Calculated properties

[GGA-PBE] rhombohedral SrSi(BO3)2 (space group R-3): formation energy = -2.66 eV/atom
[r²SCAN] orthorhombic CaFeO3 (space group Pnma): volume = 10.6 Å³ per atom
[r²SCAN+rVV10] monoclinic BiSn2Se2I3 (space group C2/m): crystal density = 5.95 g/cm³, formation energy ΔEcp relative to the most competing phases = 13 meV per atom, E_coh per atom = 2.89 eV/atom
[GGA-PBE] MgZn2W3O12 (space group R3m): magnetic moment = 0.00 μ_B/atom
[r²SCAN] monoclinic Li2Cu2F7 (space group Cc): maximum local moment m_max = 1.02 μ_B, saturation magnetic polarisation Js = 0.00 T, energy change from FM to the most stable non-FM ordering = -17.6 meV per magnetic atom
[r²SCAN+rVV10] hexagonal Mg3BrCl5 (space group P63cm): formation energy = -2.14 eV/atom
[r²SCAN] monoclinic Be3Sc2S6 (space group P2/m): computed minimum direct band gap = 1.72 eV
[r²SCAN] triclinic CeLuNp2O6 (space group P1): magnetic moment = 0.90 μ_B/atom
[HSE] rhombohedral KCaCl3 (space group R3c): computed band-gap energy = 6.82 eV
[HSE] triclinic Rb2TlLuF6 (space group P-1): volume = 21.0 Å³ per atom
[r²SCAN] tetragonal RbFe2As2 (space group I4/mmm): maximum local moment m_max = 2.96 μ_B, saturation magnetic polarisation Js = 0.00 T
[r²SCAN] hexagonal Au2Ga2Sn (space group P63/mmc): bulk modulus B = 88 GPa
[r²SCAN+rVV10] rhombohedral KPtPb2 (space group R-3m): magnetic moment = 0.00 μ_B/atom
[PBE0] rhombohedral Ba2BeWO6 (space group R3m): computed band-gap energy = 5.77 eV
[GGA-PBE] orthorhombic Rb2PbO3 (space group Cmc21): computed band-gap energy = 1.31 eV
[HSE] rhombohedral GdOF: formation energy = -3.94 eV/atom [lab value: formation enthalpy = -1201 kJ/mol (powder, 298 K, oxide melt drop solution calorimetry)]
[r²SCAN+rVV10] half-Heusler LiMgBi: computed minimum direct band gap = 1.10 eV [lab value: band gap = 0.4 eV (antifluorite type)]
[r²SCAN+U] monoclinic Rb2KVF6 (space group P21/c) (remark: the magnetic order is undecided): magnetic moment = 0.20 μ_B/atom
[HSE] monoclinic Cs3TmO3 (space group C2/m) (remark: 4f levels left out): computed minimum direct band gap = 3.74 eV
[r²SCAN fit to orders] chalcopyrite CuFeS2, transition: Néel: Curie-Weiss temperature from energy mapping = -1741 K
[r²SCAN+rVV10] triclinic (As4S4)2(SCl2) (space group P1): formation energy = -0.15 eV/atom
[r²SCAN+rVV10] monoclinic Mg(ClO4)2 (space group P21/c): crystal density = 2.59 g/cm³, formation energy ΔEcp relative to the most competing phases = 70 meV per atom, E_coh per atom = 3.06 eV/atom [lab value: density = 2.6 g/cm³ (298 K)]
[r²SCAN+rVV10] monoclinic Mn2CrGe2N5 (space group P21): volume = 11.5 Å³ per atom
[PET-MAD, harmonic (on a structure that the potential relaxed and DFT didn't)] cubic Ba2LaBiO6 (space group Fm-3m): wavenumber of the lowest-lying q = 0 optical phonon computed with an ML potential (negative for an unstable mode) = -150 1/cm, highest Γ-point phonon frequency without LO-TO splitting (machine-learning potential) = 685 1/cm, MLIP-predicted frequency of the softest cell-doubling mode (negative for an unstable mode) = -134 1/cm, imaginary soft-mode frequency from an ML potential (most negative value, 0 if none) = -150 1/cm, phonon ω_max (MLIP) = 696 1/cm, wavenumber of the octahedral tilting phonon calculated with a machine-learned force field (negative when imaginary) = -150 1/cm